| Crystal | Space group | System | Method | Remark | Result | measured |
|---|---|---|---|---|---|---|
| Rh2Th2O7 | Fd-3m | (100) surface | r2SCAN meta-GGA | - | E_surf 1.26 J m⁻² | - |
| SnY2BaOS | P4/nmm | - | r²SCAN+rVV10 | - | enthalpy of formation -2.23 eV atom⁻¹ | - |
| NiNb3F18 (nickel niobium fluoride) | R32 | - | r²SCAN+rVV10 | the magnetic order is undecided | max. atomic moment 2.19 μB; saturation magnetization 0.12 T; energy gain of the FM state over the most stable alternative spin configuration -1 meV per magnetic atom | - |
| MgTeO3 | Pnma | - | r²SCAN+U | - | net magnetization 0.00 μB/atom | - |
| SnSr3Se2S2 | P31 | - | r²SCAN+rVV10 | - | computed energy band gap 1.22 eV | - |
| BiSnNd4ON (1 2 0) | Pmn21 | - | r2SCAN meta-GGA | on (120), N next to Nd, H to N | dissociative chemisorption energy of NH3 with fragments on neighbouring sites at the r²SCAN level -1.18 eV | - |
| ReMn3Co8Ge4 (rhenium manganese cobalt germanide) | Pm-3m | - | r2SCAN meta-GGA | - | max. atomic moment 3.35 μB; saturation magnetization 1.23 T; magnitude of the spin polarisation P at the Fermi energy 100 %; energy gain of the FM state over the most stable alternative spin configuration 112 meV per magnetic atom | - |
| MgZn3(NH2)4F4 | P1 | - | HSE06 hybrid DFT | - | computed energy band gap 4.98 eV | - |
| Mo9Be4Li7Si14N36 | Amm2 | - | r²SCAN+rVV10 | - | mean atomic volume 9.5 Å^3/atom | - |
| intermetallic ErScNi | I41/amd | - | r2SCAN meta-GGA | - | density ρ 7.53 g cm⁻³; energy relative to competing phases 61 meV per atom; total DOS at the Fermi energy 0.53 per eV per atom | - |
| Ca2NF | I41/amd | - | r2SCAN meta-GGA | - | r2SCAN-calculated ε_inf 4.21 | - |
| EuBr2 (europium bromide) | Pa-3 | (3 1 1) surface | r²SCAN+rVV10 | perhaps lowered by a distortion | E_surf 0.37 J m⁻² | - |
| Mo2GeC | R-3m | - | r2SCAN meta-GGA | - | enthalpy of formation -0.01 eV atom⁻¹ | - |
| Bi6Mg26Th4O43 (bismuth magnesium thorium oxide) | P-1 | - | r²SCAN+U | - | shear modulus μ 74 GPa; Young's modulus 181 GPa | - |
| wolframite-type InVO4 | P2/c | - | r2SCAN meta-GGA | - | net magnetization 0.00 μB/atom | - |
| TiAlGaZnN4 | Pc | Ni_Ti defect | the study of a defect (r²SCAN, against HSE06's band edges) | - | energy of formation of the defect with the Fermi energy at the gap centre, in the growth limit that favours it 3.34 eV | - |
| Ni18ThO20 (nickel thorium oxide) | P4/nmm | - | r²SCAN+U | - | density ρ 7.14 g cm⁻³; energy relative to competing phases 32 meV per atom | - |
| Zr12As13 (zirconium arsenide) | P-3m1 | - | r2SCAN meta-GGA | - | enthalpy of formation -1.26 eV atom⁻¹ | - |
| BaCO3 | R-3c | - | r²SCAN+rVV10 | - | density ρ 3.90 g cm⁻³; energy relative to competing phases 88 meV per atom; energy of cohesion 6.08 eV atom⁻¹ | BaCO3 (Pnma): density = 4.3 g/cm³ (288 K) |
| LiBaCuS2 (lithium barium copper sulfide) | Fddd | (0 1 3) surface | r2SCAN meta-GGA | - | E_surf 0.47 J m⁻² | - |
| Sc3FeC4 (scandium iron carbide) | Immm | spin polarization neglected | r2SCAN meta-GGA | - | mean atomic volume 11.0 Å^3/atom | Sc3FeC4 (Immm): volume = 11.16 Å³/atom (293 K, diffraction) |
| ordered In0.5Al0.5P | Pmc21 | - | r2SCAN meta-GGA | - | density ρ 3.69 g cm⁻³; energy relative to competing phases 12 meV per atom; energy of cohesion 3.75 eV atom⁻¹ | - |
| NdI3O9 | P21/c | - | r2SCAN meta-GGA | - | separation between the STH level and the top of the valence band 1.83 eV; self-trapping energy of the hole polaron 0.54 eV | - |
| Ba7YF17 | F-43m | - | r2SCAN meta-GGA | - | compression modulus 68 GPa | - |